Simulation summary

r²SCAN, harmonic predicts that BaAg6Ga2 (P4/mmm) has a lowest optical phonon at Γ (negative if imaginary) by r2SCAN of -22 cm⁻¹, a highest phonon at Γ without the LO shift by r2SCAN of 173 cm⁻¹, a lowest phonon among the waves that double the cell (negative if imaginary) by r2SCAN of -32 cm⁻¹, a most imaginary phonon (negative, or 0 if there is none) by r2SCAN of -32 cm⁻¹ and a top of the phonon spectrum by r2SCAN of 189 cm⁻¹. r²SCAN+rVV10 predicts that NaUCl6 (C2/m) has a barrier to sliding of 3.85 meV/Å² and a barrier to sliding, at the harder gap if there are two of 3.85 meV/Å². DFT-r2SCAN predicts that ThCd3 (P63/mmc) has a volume of 24.9 Å³ per atom. DFT-r2SCAN gives Ruddlesden-Popper Sr3Fe2O6 a volume of 13.7 Å³ per atom. When CdSe (P63mc) is measured, the volume is 28.05 Å³/atom (diffraction). DFT-r2SCAN predicts that zinc-blende CdSe (F-43m) has a volume of 28.8 Å³ per atom. HSE06+D3 gives AgInTeSe (I2_12_12_1) a volume of 29.5 Å³ per atom. DFT-r2SCAN predicts that WP4 (C2/c) has an energy of formation of -0.29 eV per atom. the study of adsorption in BEEF-vdW (on RPBE's structures) predicts that the (110) surface plane of Pd17In4Se4 (I4/m) has a spread of the adsorption energy of O over BEEF-vdW's ensemble of 0.20 eV, a spread of the adsorption energy of OOH over BEEF-vdW's ensemble of 0.36 eV and a spread of the adsorption energy of O less that of OOH over BEEF-vdW's ensemble of 0.19 eV.